BaCrN2 (Cmce)
functional: DFT-r2SCAN
largest spin moment within a sphere: 1.03 μB

Al3Cr4Y2C3 (#15)
functional: DFT-r2SCAN
band centre from the Fermi level (filled shells, C 2p): -3.79 eV

Al3Mg9Ca (#12)
functional: DFT-r2SCAN
mean Bader charge (Ca): 1.31 e
mean Bader charge (Mg): 1.03 e
mean Bader charge (Al): -3.35 e

BaAu4Al8Ge (P4mm)
functional: DFT-r2SCAN
states at the Fermi level: 0.27 per eV per atom

Pd6Hf5Mg (#71)
functional: DFT-r2SCAN
permittivity at 633 nm (ε1): -4.5
permittivity at 633 nm (ε2): 8.9

AgPdMg3 (#63)
functional: DFT-r2SCAN
field gradient Vzz (Pd): -0.50 ×10²¹ V/m²
field gradient's asymmetry (Pd): 0.31
quadrupole coupling size (Pd): 8.01 MHz
highest NQR line (Pd): 2.36 MHz
field gradient Vzz (Ag): 0.36 ×10²¹ V/m²
field gradient's asymmetry (Ag): 0.29

Tl2VBr5Cl (I4mm)
functional: r2SCAN+U+rVV10
field gradient Vzz (Cl): 7.76 ×10²¹ V/m²
field gradient's asymmetry (Cl): 0.00
quadrupole coupling size (Cl): 15.3 MHz
highest NQR line (Cl): 7.66 MHz

TcNiO2 (#12)
functional: r2SCAN+U
nearest neighbours (Ni–O): 1.93 Å
nearest neighbours (Tc–O): 2.00 Å

ordered Ba0.25Sr0.75Au (#229)
functional: DFT-r2SCAN
reflectance (450 nm): 16 %
reflectance (550 nm): 48 %
reflectance (633 nm): 49 %
reflectance (650 nm): 50 %

InYCaCl6 (#163)
functional: r2SCAN+rVV10 shifted to the HSE06 gap
onset of direct absorption at 1 per μm: 4.66 eV
calculated onset above band gap: 0.24 eV
onset of direct absorption at 10 per μm: 4.76 eV
direct absorption at 589 nm: 0.00 per μm
efficiency of an ideal solar cell 0.5 μm thick by direct absorption: 0.0 %

Pu3TeCl7 (P3m1)
functional: r2SCAN+rVV10
band centre from the valence band top (filled shells, Te 5p): -1.14 eV
electrons per atom (filled shells, Cl 3p): 5.3
band centre from the valence band top (filled shells, Cl 3p): -3.69 eV

RuNi2ScC (#123), 99Ru Mössbauer effect
functional: DFT-r2SCAN
isomer shift against Ru metal (Ru): -0.24 mm/s
quadrupole coupling (Ru): -0.60 mm/s
field gradient Vzz (Ru): -7.70 ×10²¹ V/m²
field gradient's asymmetry (Ru): 0.00

TaV2Ga (P4/mmm)
functional: DFT-r2SCAN
shear modulus: 88.1 GPa
Young's modulus: 219 GPa
Poisson ratio: 0.24
density: 9.65 g/cm³
hydrostatic bulk modulus: 143 GPa
universal anisotropy index: 0.89

Zn2CdTe3 (#9)
functional: r2SCAN+rVV10
bulk modulus: 49 GPa

Cs3Eu4Cl12 (Im-3), 151Eu Mössbauer spectrum
functional: r2SCAN+rVV10
isomer shift against EuF3 (Eu): -10.0 mm/s
quadrupole coupling (Eu): 5.31 mm/s
field gradient Vzz (Eu): 4.23 ×10²¹ V/m²
field gradient's asymmetry (Eu): 0.00

Gd2Te4SO14 (#2)
functional: DFT-r2SCAN
volume: 15 Å³ per atom
measured: volume 14.42 Å³/atom (100 K, diffraction)